Simulation summary

We ran r²SCAN on Ag<sub>4</sub>In<sub>19</sub>Pb in Cm, monoclinic and found that its a-axis length is 10.17 Å, its b-axis length is 10.23 Å and its c-axis length is 11.64 Å.
We ran r²SCAN on Bi substituting for Ir in honeycomb Li2IrO3 (1 in 6) and found that its a-axis length is 5.341 Å, its b-axis length is 8.720 Å, its c-axis length is 5.197 Å, its mean dopant–neighbour distance over the 6 closest atoms is 2.157 Å and its volume change per atom is 5.341 %.
We ran HSE on Pb4SnS3Se2 in Cm and found that its a-axis length is 14.14 Å, its b-axis length is 4.256 Å, its c-axis length is 10.46 Å, its density ρ is 7.252 g cm⁻³, its average distance from each atom to its closest neighbor is 2.869 Å and its interaxial angle β in the conventional cell is 119.1 degrees.
We ran GGA-PBEsol on ErS in Fm-3m, cubic (remark: not the ground state) and found that its a-axis length is 5.465 Å, its density ρ is 8.109 g cm⁻³, its average distance from each atom to its closest neighbor is 2.733 Å and its shortest interatomic distance d<sub>min</sub> is 2.733 Å. Measurements on it find a = 5.424 Å and a density of 8.38 g/cm³.
When a (010) surface slab of Sc<sub>6</sub>Zn<sub>5</sub>Sn (~7 Å thick ({110} of the parent cubic lattice)) is calculated with GGA-PBEsol, the a-axis length is 4.720 Å, the b-axis length is 6.672 Å, the average distance from each atom to its closest neighbor is 2.855 Å and the thickness d from the bottommost to the topmost atom is 4.822 Å.
When the Au<sub>Pd</sub> defect in Pd<sub>3</sub>In<sub>7</sub> in Im-3m, cubic (site fraction 1/12) is calculated with r²SCAN, the a-axis length is 9.520 Å, the mean dopant–neighbour distance over the 9 closest atoms is 2.872 Å and the volume change per atom is 0.644 %.
When the Cu<sub>Ru</sub> defect in SrRu<sub>2</sub>GeAs in I4mm, tetragonal (site fraction 1/10) is calculated with r²SCAN, the a-axis length is 4.207 Å, the c-axis length is 10.87 Å, the mean dopant–neighbour distance over the 4 closest atoms is 2.483 Å and the volume change per atom is 0.129 %.
We ran GGA-PBEsol on Fe5B2Si in Fmmm and found that its a-axis length is 7.693 Å, its b-axis length is 7.694 Å and its c-axis length is 10.10 Å.